First-principles data

Compound	Symmetry	Case	Functional	Remark	Result	experiment
cubic perovskite CsCaF3	-	-	PBE	-	calculated bandgap 6.92 eV	-
zinc-blende ZnSe	No. 216	(001) biaxial strain, ε = -0.75%	PBEsol	-	electron band mass 0.09 mₑ	unstrained ZnSe (F-43m): electron mass 0.17 m_e
SrHCl	No. 129	-	LDA	-	mean atomic volume 18.0 Å3/atom	volume 19.55 Å³/atom (diffraction)
Ti2Pt2GeSi	No. 115	[001], [110] shear strain component = +6.75%	PBEsol	without LO-TO splitting	highest-frequency Γ mode without LO–TO splitting 343 cm⁻¹	-
BaGa2H2	P-3m1	-	LAK	-	calculated bandgap 0.00 eV	-
c-BP	-	-	PET-OMAD-S (machine-learned potential)	-	orientation-averaged phonon thermal conductivity at 300 K 443.7 W m⁻¹ K⁻¹; orientation-averaged phonon thermal conductivity at 300 K for isotopically pure material 492.6 W m⁻¹ K⁻¹	thermal conductivity 490 W/(m K)
rutile ZnF2	-	at 9 GPa	PBEsol	without LO-TO splitting	highest-frequency Γ mode without LO–TO splitting 570 cm⁻¹	ZnF2 (rutile, P42/mnm) at ambient pressure: highest zone-centre phonon 522 cm⁻¹ (single crystal, B2g, Raman)
TaWMo2	No. 225	-	r2SCAN	without LO-TO splitting	highest-frequency Γ mode without LO–TO splitting 238 cm⁻¹	-
zinc-blende GaAs	F-43m	at 6 GPa	GW (G₀W₀@PBE)	-	calculated bandgap 1.65 eV	GaAs (sphalerite, F-43m) at ambient pressure: band gap 1.43 eV (at Γ)
rock-salt HfN	No. 225	-	PBEsol	-	mean density of states in a window of roughly ±0.4 eV centred on EF 0.302 states/eV per atom; G_VRH 168.6 GPa; Young's modulus E in the Hill approximation 424.1 GPa; stiffness matrix element C11 642.9 GPa; stiffness matrix element C12 116.3 GPa; stiffness matrix element C44 124.1 GPa	shear modulus 202 GPa (cubic), Young's modulus 420 GPa (ceramic, 298 K, stoichiometric, porosity unknown), C11 679 GPa (295 K, neutron scattering), C12 119 GPa (295 K, neutron scattering), C44 150 GPa (295 K, neutron scattering)
hexagonal Li3Sb	No. 194	-	PBEsol	-	K0 30 GPa	-
SrMg2N2	No. 164	(0001) biaxial strain, ε = +1.6%	PBEsol	-	stiffness matrix element C13 48.76 GPa; stiffness matrix element C33 175.6 GPa; stiffness matrix element C44 82.70 GPa; energy relative to the unstrained structure 4.622 meV atom⁻¹; average in-plane stress (tensile positive) 3.260 GPa; ν (Hill average) 0.187	-
Hf2TiC3	No. 164	with the lattice vectors of Ta2TiC3	PBEsol	-	phonon resistivity ρph perpendicular to c at T = 300 K 10.95 micro-ohm cm; phonon-induced electrical resistivity in the c direction at 300 K 9.735 micro-ohm cm; dimensionless electron–phonon coupling λel-ph 0.160; electron mean free path at 300 K 28.53 nm	-
zinc-blende GaP	-	at 2 GPa	PBEsol	without LO-TO splitting	highest-frequency Γ mode without LO–TO splitting 367 cm⁻¹	GaP (F-43m) at ambient pressure: highest zone-centre phonon 366 cm⁻¹ (300 K, infrared reflectivity)
Sr2ZnN2	No. 139	-	PBEsol	-	G_VRH 37.46 GPa; Young's modulus E in the Hill approximation 95.84 GPa; stiffness matrix element C11 126.7 GPa; stiffness matrix element C12 35.00 GPa; stiffness matrix element C13 38.47 GPa; stiffness matrix element C33 183.0 GPa	-
rock-salt TiN	No. 225	uniaxial ε_[110] = -3.6%, ε⊥ = 0	r2SCAN	-	mean density of states in a window of roughly ±0.2 eV centred on EF 0.389 states/eV per atom; ⟨vF⟩ 7.474 10⁵ m/s; direction-averaged Drude plasma frequency 8.096 eV; product of resistivity and electron mean free path, averaged over directions 5.886 10⁻¹⁶ Ω m²; energy relative to the unstrained structure 22.68 meV atom⁻¹; uniaxial stress σ (positive in tension) -22.36 GPa	unstrained TiN (Fm-3m): plasma energy 7 eV
Sc2GaN3	No. 139	-	PBEsol	-	stiffness matrix element C33 370.0 GPa; stiffness matrix element C44 154.8 GPa; ν (Hill average) 0.220; polycrystalline longitudinal sound velocity 8.796 km s⁻¹; transverse elastic wave velocity in the polycrystal 5.270 km s⁻¹; Debye temperature derived from elastic moduli 788.6 K	-
K4ZnP2	No. 166	-	GLLB-SC	-	calculated bandgap 3.26 eV	-
2H-SnS2	No. 164	-	PBE+D3(BJ)	-	mean atomic volume 22.5 Å3/atom	-
TiWIrCu	P4mm	-	PBEsol	-	formation enthalpy -0.15 eV per atom	-
L12 AgPt3	Pm-3m	-	PBEsol	-	K0 241 GPa	-
BN	F-43m	-	LDA	-	electron band mass 0.38 mₑ	-
ordered YSe0.5S0.5	No. 123	-	SCAN	-	mean density of states in a window of roughly ±0.4 eV centred on EF 0.422 states/eV per atom	-
CsZnCl3	No. 221	-	PBEsol	-	electron band mass 0.21 mₑ	-
delafossite YCuO2	R-3m	-	r2SCAN	-	volumetric mass density 4.991 g/cm^3; mean NN distance 1.933 Å; average distance from Y to its 6 nearest neighbors 2.282 Å	-
NaCdSi	No. 129	-	PET-MAD-S 1.6 (machine-learned potential)	-	mean atomic volume 23.1 Å3/atom	-
RhIrAl2	P4/mmm	-	r2SCAN	-	lowest zone-center optical phonon frequency (negative if imaginary) 126.3 cm⁻¹; phonon resistivity ρph perpendicular to c at T = 300 K 5.442 micro-ohm cm; phonon-induced electrical resistivity in the c direction at 300 K 5.741 micro-ohm cm; dimensionless electron–phonon coupling λel-ph 0.169; electron mean free path at 300 K 59.83 nm	-
GaBP2	No. 115	-	GW (G₀W₀@PBE)	-	calculated bandgap 1.00 eV	-
TiWGe	R3m	-	r²SCAN+rVV10	-	mean density of states in a window of roughly ±0.2 eV centred on EF 0.847 states/eV per atom; ⟨vF⟩ 3.279 10⁵ m/s	-
L12 LaPd3	Pm-3m	-	PET-OMAD-S (machine-learned potential)	-	lowest zone-center optical phonon frequency (negative if imaginary) 100.1 cm⁻¹	-
InAl2As3	P3m1	on the lattice of GaAl2As3	PBEsol	-	mean NN distance 2.424 Å; average nearest-neighbor distance at the 4-coordinate In site 2.533 Å	-
GaAl2NP2	No. 156	-	PET-OMat-S+D3(BJ) (machine-learned potential)	-	stiffness matrix element C44 42.46 GPa; ν (Hill average) 0.283; empirically predicted hardness HV 7.727 GPa; polycrystalline longitudinal sound velocity 7.165 km s⁻¹; transverse elastic wave velocity in the polycrystal 3.942 km s⁻¹; Debye temperature derived from elastic moduli 511.0 K	-